Simulation summary

| compound | space group | system | theory | result | measured |
|---|---|---|---|---|---|
| AlB2-type NbB2 | P6/mmm | substitutional yttrium impurity at the niobium site (Y_Nb), 6.25% Y-doped | DFT (r2SCAN) | unit-cell parameter a 3.111 angstrom; c lattice constant 3.354 angstrom; mean dopant–neighbour distance over the 12 closest atoms 2.496 angstrom; relative change in mean atomic volume 1.484 % | - |
| Ga7AlAs8 | P3m1 | - | DFT (r2SCAN) | unit-cell parameter a 3.996 angstrom; c lattice constant 26.35 angstrom | - |
| BaGaAlS4 | P4/nbm | - | DFT (r2SCAN) | unit-cell parameter a 7.812 angstrom; c lattice constant 5.945 angstrom; theoretical density 3.316 g/cm3; ⟨dNN⟩ 2.411 angstrom; mean separation ⟨d⟩ between sulfur and its 2 closest neighbors 2.276 angstrom | - |
| Cd3ZnSe2Te2 | Amm2 | substitutional antimony impurity at the tellurium site (Sb_Te), 1 of 8 replaced | DFT (r2SCAN) | unit-cell parameter a 4.372 angstrom; length of lattice vector b 8.764 angstrom; c lattice constant 12.62 angstrom; mean dopant–neighbour distance over the 4 closest atoms 2.730 angstrom; relative change in mean atomic volume -0.163 % | - |
| zinc-blende ZnS | F-43m | substitutional rhodium impurity at the zinc site (Rh_Zn), 3.7% Rh-doped | hybrid DFT (HSE06) | unit-cell parameter a 5.430 angstrom; mean dopant–neighbour distance over the 4 closest atoms 2.390 angstrom; relative change in mean atomic volume 0.276 % | - |
| PdPbF6 | R-3 | Br substituting for F, 1 in 24 | DFT (PBEsol) | unit-cell parameter a 5.581 angstrom; c lattice constant 14.90 angstrom; mean separation between the doped site and its nearest neighbour (NN) 2.371 angstrom; relative change in mean atomic volume 3.389 % | - |
| MgB | R-3m | - | DFT (r2SCAN) | unit-cell parameter a 3.122 angstrom; c lattice constant 17.94 angstrom | - |
| Ag2Cu3Al5 | Cm | substitutional platinum impurity at the silver site (Pt_Ag) (12-fold site), 16.7% Pt-doped | DFT (r2SCAN) | unit-cell parameter a 12.37 angstrom; length of lattice vector b 4.151 angstrom; c lattice constant 7.144 angstrom; mean dopant–neighbour distance over the 12 closest atoms 2.736 angstrom; relative change in mean atomic volume -0.849 % | - |
| La5Au | P4/mmm | - | DFT (r2SCAN) | unit-cell parameter a 3.818 angstrom; c lattice constant 13.72 angstrom | - |
| Hf2Zr2Co2In5 | P2/m | - | DFT (r2SCAN) | unit-cell parameter a 7.501 angstrom; length of lattice vector b 3.261 angstrom; c lattice constant 9.030 angstrom | - |
| HfTa2WC4 | R3m | V substituting for Hf (site 1 of 2), 25% V | DFT (r2SCAN) | unit-cell parameter a 3.147 angstrom; c lattice constant 61.55 angstrom; mean dopant–neighbour distance over the 6 closest atoms 2.152 angstrom; relative change in mean atomic volume -1.734 % | - |
| ordered Mg0.5Zn0.5Zr2 | P4/mmm | - | DFT (PBEsol) | unit-cell parameter a 3.054 angstrom; c lattice constant 13.40 angstrom; theoretical density 6.038 g/cm3; ⟨dNN⟩ 2.983 angstrom; shortest interatomic contact 2.912 angstrom | - |
| ZrBr2I2 | P-1 | substitutional tantalum impurity at the zirconium site (Ta_Zr), 1 of 6 replaced | r2SCAN+D3(BJ) | unit-cell parameter a 7.004 angstrom; length of lattice vector b 7.674 angstrom; c lattice constant 7.675 angstrom; mean dopant–neighbour distance over the 2 closest atoms 2.440 angstrom; relative change in mean atomic volume -0.934 % | - |
| Ti3TaMo8 | Immm | substitutional tungsten impurity at the molybdenum site (W_Mo) (next to 4 Mo, 1 Ta and 3 Ti), 1 of 24 replaced | DFT (r2SCAN) | unit-cell parameter a 4.453 angstrom; length of lattice vector b 8.897 angstrom; c lattice constant 9.610 angstrom; mean dopant–neighbour distance over the 8 closest atoms 2.731 angstrom; relative change in mean atomic volume 0.066 % | - |
| NbIrNiZn | I-4m2 | - | DFT (r2SCAN) | unit-cell parameter a 3.901 angstrom; c lattice constant 7.313 angstrom | - |
| LaY2Sc3O9 | P1 | substitutional calcium impurity at the yttrium site (Ca_Y) (site 1 of 2), 1 of 4 replaced | DFT (r2SCAN) | unit-cell parameter a 3.419 angstrom; length of lattice vector b 7.042 angstrom; c lattice constant 8.534 angstrom; mean dopant–neighbour distance over the 7 closest atoms 2.457 angstrom; relative change in mean atomic volume 0.927 % | - |
| Nb2NiAs | P21/m | - | DFT (r2SCAN) | unit-cell parameter a 5.115 angstrom; length of lattice vector b 3.607 angstrom; c lattice constant 7.078 angstrom; theoretical density 8.637 g/cm3; ⟨dNN⟩ 2.451 angstrom; interaxial angle β in the conventional cell 109.9 degrees | - |
| double perovskite Ca2NiWO6 | - | - | hybrid DFT (HSE06) | unit-cell parameter a 5.387 angstrom; length of lattice vector b 5.546 angstrom; c lattice constant 9.354 angstrom; theoretical density 6.063 g/cm3; ⟨dNN⟩ 2.008 angstrom; interaxial angle β in the conventional cell 124.8 degrees | a = 5.403 Å (295 K, neutron powder diffraction, on the paper's own axes) |
| WB | C2/c | Pb substituting for W, 1 in 14 | DFT (r2SCAN) | unit-cell parameter a 3.215 angstrom; length of lattice vector b 8.575 angstrom; c lattice constant 3.091 angstrom; mean dopant–neighbour distance over the 7 closest atoms 2.534 angstrom; relative change in mean atomic volume 3.001 % | - |
| ordered Mg0.5Zn1.5Ga | Immm | substitutional tin impurity at the magnesium site (Sn_Mg), 1 of 6 replaced | DFT (r2SCAN) | unit-cell parameter a 4.095 angstrom; length of lattice vector b 7.977 angstrom; c lattice constant 12.60 angstrom; mean dopant–neighbour distance over the 15 closest atoms 3.109 angstrom; relative change in mean atomic volume 1.888 % | - |
| Ba2SrAg6 | P6/mmm | substitutional lead impurity at the silver site (Pb_Ag), 8.33% Pb-doped | DFT (r2SCAN) | unit-cell parameter a 8.378 angstrom; c lattice constant 4.367 angstrom; mean dopant–neighbour distance over the 3 closest atoms 2.856 angstrom; relative change in mean atomic volume 2.993 % | - |
| chalcopyrite CuGaS2 | I-42d | Al substituting for Cu, 1 in 10 | DFT (r2SCAN) | unit-cell parameter a 5.353 angstrom; c lattice constant 10.67 angstrom; mean dopant–neighbour distance over the 4 closest atoms 2.283 angstrom; relative change in mean atomic volume 2.828 % | - |
| AuGeAs2 | I-42d | - | DFT (r2SCAN) | unit-cell parameter a 5.844 angstrom; c lattice constant 11.11 angstrom | - |
| CsRbAuCl | R3m | K substituting for Rb, 1 in 7 | DFT (r2SCAN) | unit-cell parameter a 4.861 angstrom; c lattice constant 24.46 angstrom; mean dopant–neighbour distance over the 6 closest atoms 3.323 angstrom; relative change in mean atomic volume -0.962 % | - |
| In3Te4 | R-3m | substitutional cobalt impurity at the indium site (Co_In) (site 1 of 2), 1 of 12 replaced | r2SCAN+rVV10 | unit-cell parameter a 4.248 angstrom; c lattice constant 40.25 angstrom; mean dopant–neighbour distance over the 6 closest atoms 2.653 angstrom; relative change in mean atomic volume -3.120 % | - |
| antifluorite Li2O | - | substitutional silver impurity at the lithium site (Ag_Li), 1 of 32 replaced | DFT (PBEsol) | unit-cell parameter a 4.643 angstrom; mean dopant–neighbour distance over the 4 closest atoms 2.236 angstrom; relative change in mean atomic volume 3.797 % | - |
| Ag2HgSnTe4 | I-42m | substitutional lithium impurity at the mercury site (Li_Hg), 1 of 4 replaced | DFT (r2SCAN) | unit-cell parameter a 6.490 angstrom; c lattice constant 12.78 angstrom; mean dopant–neighbour distance over the 4 closest atoms 2.788 angstrom; relative change in mean atomic volume -1.329 % | - |
| SrMgZnGe2 | I-4m2 | - | DFT (r2SCAN) | unit-cell parameter a 4.417 angstrom; c lattice constant 11.11 angstrom; theoretical density 4.941 g/cm3; ⟨dNN⟩ 2.768 angstrom; shortest interatomic contact 2.564 angstrom | - |
| Ge4Si3 | Cm | - | DFT (r2SCAN) | unit-cell parameter a 17.14 angstrom; length of lattice vector b 3.940 angstrom; c lattice constant 9.635 angstrom | - |
| ZrCu5Al7 | C2 | - | DFT (r2SCAN) | unit-cell parameter a 9.929 angstrom; length of lattice vector b 8.510 angstrom; c lattice constant 5.055 angstrom | - |
| Ti5Al11 | P4mm | - | DFT (r2SCAN) | unit-cell parameter a 3.907 angstrom; c lattice constant 16.43 angstrom | - |
| ordered Mg0.5Hg0.5S | I-42d | substitutional bromine impurity at the sulfur site (Br_S), 1 of 16 replaced | DFT (r2SCAN) | unit-cell parameter a 5.830 angstrom; c lattice constant 11.72 angstrom; mean dopant–neighbour distance over the 4 closest atoms 2.880 angstrom; relative change in mean atomic volume 2.736 % | - |